Calculated properties

At the DFT-HSE06 level, CsBa2Nb3O10 [P4/mmm] shows a calculated Eg of 2.8 eV. Experimentally, it has a band gap of 3.25 eV (powder, diffuse reflectance).
According to DFT-r2SCAN, CaMoF6 [Fm-3m] has a magnetic moment of 0.0 Bohr magnetons per atom.
According to DFT-r2SCAN, NaPrO2 [I41/amd] (remark: 4f levels left out) has a calculated Eg of 3.9 eV.
At the DFT-r2SCAN level, LiMnS2 [C2/m] shows a volume per atom of 16 Å3/atom.
At the DFT-r2SCAN level, YRh2Ge2 [I4/mmm] shows a bulk modulus of 145 GPa.
At the HSEsol level, Cs2KSb3 [C2] shows a formation energy per atom of -0.5 eV/atom.
According to PBE+U, FeVO3 [R3c] has a formation energy per atom of -2.1 eV/atom.
According to DFT-PBEsol, YHf2SbO8 [P1] has a magnetic moment of 0.0 Bohr magnetons per atom.
At the DFT-PBE level, RbCaSb [P4/nmm] shows a calculated Eg of 1.5 eV.
According to DFT-HSE06, FrFeF3 [C2/c] has a formation energy per atom of -2.7 eV/atom.
At the DFT-HSE06 level, CsTbCdTe3 [Cmcm] (remark: 4f levels left out) shows a calculated minimum direct energy gap of 2.28 eV.
According to DFT-r2SCAN, K2Cd2O3 [P21/c] has a formation energy per atom of -1.3 eV/atom.